Computed values

| crystal | symmetry | case | observed | method | remark | result |
|---|---|---|---|---|---|---|
| Na3In3SeS5 | P31m | - | - | PET-OMAD-S (machine-learned potential) | without LO-TO splitting | highest optical phonon frequency at Γ 273 cm^-1 |
| YC | R3̄m | lattice parameters set to YB values | - | OFR2 | - | electronic DOS in a window of about ±0.2 eV centered on the Fermi energy 0.496 states/eV per atom; mean Fermi velocity ⟨vF⟩ 4.196 10⁵ m/s |
| SbSO3F | P21/m | - | - | r2SCANh+SOC | - | calculated bandgap energy 4.92 eV |
| YTeI | Pmmn | - | - | rVV10 | without LO-TO splitting | highest optical phonon frequency at Γ 176 cm^-1 |
| MgCuZn₂ | P4/mmm | - | - | SCAN | - | electronic DOS in a window of about ±0.2 eV centered on the Fermi energy 0.216 states/eV per atom; mean Fermi velocity ⟨vF⟩ 12.16 10⁵ m/s |
| CuCdZn₅Se₇ | R3m | - | - | r2SCAN | - | ΔEf -0.71 eV atom⁻¹ |
| monoclinic Ga₂Se₃ | - | (010) plane strained biaxially by +4.5%, remaining dimensions unchanged | unstrained Ga2Se3 (F-43m): refractive index 2.7 (Wemple-DiDomenico fit to the index from reflectance below the gap); unstrained Ga2Se3 (phase not stated): electronic permittivity 8.9 | PBEsol | doubtful | direction-averaged optical dielectric constant 8.117; long-wavelength index of refraction (isotropic average) 2.849 |
| Nb₃Ga₂ | P4/mbm | - | - | optB88-vdW | doubtful: it includes the strain energy of another functional's geometry | ΔEf -0.32 eV atom⁻¹ |
| SrLaPd₂ | P4/mmm | - | - | WC | - | electronic DOS in a window of about ±0.2 eV centered on the Fermi energy 0.519 states/eV per atom |
| YLuAl2O6 | R-3 | - | - | PBEsol | - | hole effective mass (harmonic mean over directions) 1.232 m_e; modulus of rigidity (Hill average) 83.21 GPa; aggregate Young's modulus Y (VRH) 212.3 GPa; elastic constant C11 315.7 GPa; elastic constant C12 116.9 GPa |
| Ta₄Re | R3̄m | - | - | PBEsol | - | electronic DOS in a window of about ±0.2 eV centered on the Fermi energy 0.868 states/eV per atom; modulus of rigidity (Hill average) 78.61 GPa; aggregate Young's modulus Y (VRH) 212.7 GPa; elastic constant C11 339.3 GPa; elastic constant C12 201.3 GPa; elastic constant C13 184.4 GPa |
| ZrNiAgAl | P-6m2 | - | - | SevenNet-0 (machine-learned potential) | - | V/N 16.8 A^3/atom |
| chalcopyrite CdSiAs₂ | - | (100) plane strained biaxially by +2%, remaining dimensions unchanged | CdSiAs2 (chalcopyrite, I-42d): band gap 1.52 eV (300 K, direct, undoped) | mBEEF | - | calculated minimum direct band gap 0.922 eV |
| Sr₃SSe₂ | P3̄m1 | - | - | HSE06 | - | calculated minimum direct band gap 3.726 eV; hole effective mass (harmonic mean over directions) 0.499 m_e |
| Au2ZnSiS4 | Pmn21 | -3.6% biaxial strain in the (001) plane, other dimensions held | - | PBEsol | - | energy relative to the unstrained structure 20.01 meV/atom; average in-plane stress (tensile positive) -5.313 GPa |
| Rb₂KInBr₄ | P2/m | -1% [001] uniaxial strain | - | r2SCAN | - | d_max from In to its first coordination shell 3.351 Å; mean transverse normal strain 0.377 % |
| SrTa₂O₆ | C2/m | strained +3.6% in shear between [100] and [010] | - | r2SCAN | without LO-TO splitting | highest optical phonon frequency at Γ 859 cm^-1 |
| MgHgS₂ | R3̄m | - | - | AK13 | doubtful | hole effective mass (harmonic mean over directions) 1.133 m_e |
| SrGeS₂ | R3̄m | - | - | PBEsol | - | modulus of rigidity (Hill average) 36.65 GPa; aggregate Young's modulus Y (VRH) 91.72 GPa; elastic constant C11 104.3 GPa; elastic constant C12 29.66 GPa; elastic constant C13 46.75 GPa |
| CsTaF₆ | Fm3̄m | - | - | SCAN | doubtful | effective mass of electrons 8.01 m_e |
| Lu2AgC | R-3m | - | - | WC | doubtful: it includes the strain energy of another functional's geometry | ΔEf -0.33 eV atom⁻¹ |
| Ta₃Al₂Si₄ | C2 | - | - | PET-MAD-S 1.6 (machine-learned potential) | - | V/N 14.9 A^3/atom |
| HfZrS3Se | Pm | +1% uniaxial strain along [001] | - | HSE06+D3 | - | V/N 23.9 A^3/atom |
| Cd₃Pb₂STe₄ | R3m | - | - | r2SCAN+rVV10 | - | V/N 36.3 A^3/atom |